Calculated properties

When the CdInAlO$_4$ (11$\bar{2}$0) surface (R3m) (t$_{film}$ = 8.4 Å) is calculated with SevenNet-0+D3(BJ) (machine-learned potential), the E$_{surf}$ is 1.00 J/m2. When a neutral vacant carbon site (Va$_{\mathrm{C}}$) in Ti$_2$GaC MAX phase (P6$_3$/mmc) (32-atom supercell) is calculated with GGA-PBEsol, the avg. 1NN radial relaxation around the defect (+ outward, − inward) is 0.056 angstrom and the largest host-atom relaxation distance is 0.057 angstrom. We ran rev-vdW-DF2 on a bismuth substitutional on selenium (Bi$_{\mathrm{Se}}$) (next to 3 Ta) in TaWSe$_2$Te$_2$ (P3m1) (biaxial ε$_∥$ = +2% on (0001), doping level 1/8) and found that its density of states N(E) averaged over approximately E$_F$ ± 0.4 eV is 0.422 states/eV per atom. We ran GGA-PBEsol on TiAl$_3$O$_6$ (R3) and found that its volume per atom is 9.1 Å^3/atom. When a film, in (001) orientation, of lead fluoride (t ≈ 8 Å, outermost Pb atoms replaced with Cd) is calculated with HSE, the CBM depth below vacuum is 3.04 eV. When the (111) surface of Cs2SnI6 (Fm-3m) (6.7 Å film) is calculated with PET-OMAD-S (machine-learned potential), the E$_{surf}$ is 0.04 J/m2. When the (11-20) surface of MgSnN2 (P3m1) (6.8 Å film) is calculated with HSE, the calculated smallest valence-to-conduction band gap at the same k-point is 1.412 eV. When bulk MgSnN2 (alloy, Fm-3m) is measured, the band gap is 2.3 eV. We ran rigid-ion Morse (force field) on Zr3TiO8 (I-42m) and found that its volume per atom is 11.2 Å^3/atom.